With r²SCAN, we obtain for CoAu3 (Pm-3m) (remark: not the ground state; doubtful: it includes the strain energy of another functional's geometry) an E$_{form}$ of 0.13 eV atom⁻¹.
With PBEsol, we obtain for ordered CdS$_{0.6}$Se$_{0.4}$ (R3m, rhombohedral) (under biaxial strain of -1.5% in the (11$\bar{2}$0) plane) a cell parameter a of 4.160 Å, a lattice parameter c of 50.62 Å, a ρ$_{calc}$ of 5.276 g/cm3, a ⟨d$_{NN}$⟩ of 2.530 Å, a shortest Se–X distance (X in the first shell) of 2.594 Å and a longest Se–X distance (X = first-shell neighbor) of 2.620 Å.
Calculations on GeSc$_2$Se$_2$Te$_2$ (R3m, rhombohedral) with PW91 yield an E$_{form}$ of -0.48 eV atom⁻¹.
Experimentally, Mg0.5Zn0.5O (alloy, P63mc) has a band gap of 4.5 eV (film). With HSE06@PBE, we obtain for ordered Mg$_{0.5}$Zn$_{0.5}$O (P4/mmm, tetragonal) ([100] axis strained uniaxially by -4.5%) a computed lowest direct bandgap of 4.543 eV.
With PBEsol, we obtain for AgNaCs$_2$F$_6$ (Fm$\bar{3}$m, cubic) (remark: without LO-TO splitting) a highest optical phonon frequency at Γ of 426 1/cm.
With r²SCAN, we obtain for CdSnSb2 (I-42d) (+1.5% biaxial strain in the (001) plane, other dimensions held) a ⟨d$_{NN}$⟩ of 2.861 Å, a shortest Cd–X distance (X in the first shell) of 2.860 Å and a longest Cd–X distance (X = first-shell neighbor) of 2.860 Å.
With r²SCAN, we obtain for MoNbN$_2$ (P$\bar{6}$m2, hexagonal) (under biaxial strain of -2% in the (0001) plane) a mean atomic volume of 10.2 Å³ per atom.
With PBEsol, we obtain for CrLiPBr (P3m1, trigonal) (under biaxial strain of +4.5% in the (0001) plane) (remark: doubtful) a longest Li–X distance (X = first-shell neighbor) of 2.796 Å.
With PBE+U, we obtain for Bi$_3$Mn$_2$Y$_3$O$_{14}$ (R$\bar{3}$m, rhombohedral) a highest spin moment of any atom of 4.650 Bohr magnetons.
Calculations on GaIn$_2$N$_2$Sb (Imm2, orthorhombic) with r²SCAN (remark: without LO-TO splitting) yield a highest optical phonon frequency at Γ of 540 1/cm.
Measurements on unstrained MnTe (B8, P63/mmc) find an optical gap of 1.3 eV. With LDA, we obtain for MnTe (P63/mmc) (-1.2% biaxial strain in the (0001) plane) a computed energy gap of 0.00 eV.
With PET-MAD-S 1.6 (machine-learned potential), we obtain for Sn3N4 (P31c) a softest optical mode frequency at q = 0 (negative if unstable) of 66.47 1/cm.
With PET-OMat-S+D3(BJ) (machine-learned potential), we obtain for half-Heusler PtHfGe an E$_{form}$ of -0.95 eV atom⁻¹.
Measurements on Ta2O5 (phase not stated) find a band gap of 3.85 eV (crystalline). Calculations on Ta2O5 (Cmmm) (started as Cmmm) with GW (G0W0@PBE) yield a computed energy gap of 3.46 eV.
Calculations on ordered Ta$_{1.5}$Nb$_{1.5}$Si$_2$ (Amm2, orthorhombic) (under biaxial strain of -0.8% in the (001) plane) with r²SCAN yield a mean atomic volume of 15.7 Å³ per atom.
Calculations on SnZnO2 (P4mm) with PBE+D3(BJ) (remark: doubtful) yield an effective mass of electrons of 0.32 mₑ.
Calculations on Sn$_4$Cu (Ccce, orthorhombic) (under biaxial strain of -1.5% in the (010) plane) with PBEsol (remark: doubtful: the k-mesh, or the interpolation on it, may be too coarse) yield a lattice parameter b of 11.91 Å, a ρ$_{calc}$ of 7.835 g/cm3, a ⟨d$_{NN}$⟩ of 2.735 Å, a shortest Cu–X distance (X in the first shell) of 2.735 Å, a longest Cu–X distance (X = first-shell neighbor) of 2.749 Å and a relative change in the (010) interplanar spacing of 0.787 %.
With rVV10, we obtain for GaP (I4mm, tetragonal) (under an applied pressure of 1.5 GPa) a softest optical mode frequency at q = 0 (negative if unstable) of 187.6 1/cm.
Calculations on SnHfGe$_2$O$_8$ (Cmm2, orthorhombic) with PBEsol yield a directionally averaged hole effective mass (harmonic mean) of 1.641 mₑ.
With PBEsol, we obtain for ordered In$_{0.25}$Ga$_{0.25}$Al$_{0.5}$P (Pmm2, orthorhombic) a softest optical mode frequency at q = 0 (negative if unstable) of 72.51 1/cm and a mean electronic dielectric constant ε$_∞$ of 9.576.
Calculations on NiTi$_4$P (P4/mcc, tetragonal) (under biaxial strain of -0.75% in the (100) plane) with PET-OMat-S (machine-learned potential) yield a mean atomic volume of 14.6 Å³ per atom.
With PBEsol, we obtain for Th2Zn17-type Co$_{17}$Th$_2$ ([11$\bar{2}$0] axis strained uniaxially by +1.5%) a density of states within about 0.4 eV of the Fermi energy of 1.231 states/eV per atom, a spin polarization near the Fermi level of -58.38 %, a highest spin moment of any atom of 1.608 Bohr magnetons, a strain energy of 1.828 meV atom⁻¹ and a uniaxial stress σ (positive in tension) of 3.185 GPa.
With LDA, we obtain for MnGeO3 (R3c) (remark: doubtful: it includes the strain energy of another functional's geometry) an E$_{form}$ of -1.72 eV atom⁻¹.
With PBEsol, we obtain for ordered Sn$_{0.25}$Ge$_{0.25}$Si$_{0.5}$O$_2$ (C2, monoclinic) an effective mass of electrons of 0.60 mₑ.
Experiment gives Pb2Pd3S2 (laflammeite, monoclinic) a density of 9.41 g/cm³ (natural mineral, calculated from X-ray cell). With PBEsol, we obtain for shandite-type Pb$_2$Pd$_3$S$_2$ a cell parameter a of 5.939 Å, a lattice parameter c of 13.82 Å, a ρ$_{calc}$ of 9.412 g/cm3, a ⟨d$_{NN}$⟩ of 2.501 Å, a shortest Pd–X distance (X in the first shell) of 2.334 Å and a longest Pd–X distance (X = first-shell neighbor) of 2.334 Å.
Calculations on Cu$_2$CN$_2$ (I4/mmm, tetragonal) (under biaxial strain of -2.25% in the (100) plane) with r²SCAN (remark: without LO-TO splitting) yield a highest optical phonon frequency at Γ of 2016 1/cm.
Calculations on SnTiCa$_2$O$_6$ (R3m, rhombohedral) with PBEsol yield a directionally averaged hole effective mass (harmonic mean) of 1.191 mₑ.
With PET-MAD-S 1.6 (machine-learned potential), we obtain for Ti$_3$NbSi$_4$ (Pm, monoclinic) a bulk modulus K of 149 GPa.
With MACE-MPA-0 (machine-learned potential), we obtain for ordered Zr$_{0.2}$Ti$_{0.8}$N (I4/m, tetragonal) ((001) biaxial strain, ε$_∥$ = +2%, ε$_⊥$ = 0) a strain energy of 14.10 meV atom⁻¹ and a mean in-plane stress (negative in compression) of 10.39 GPa.
Calculations on SnMgN$_2$ (R3m, rhombohedral) with PW91 yield a bulk modulus K of 108 GPa.
With LDA, we obtain for 4H-Ag (remark: without LO-TO splitting) a highest optical phonon frequency at Γ of 187 1/cm.
With PBEsol, we obtain for Fe$_3$Mn$_3$Ge$_2$ (P$\bar{6}$m2, hexagonal) (ε = -4.5% along [0001], all other strain components zero) a total magnetic moment per atom of 1.21 Bohr magnetons per atom.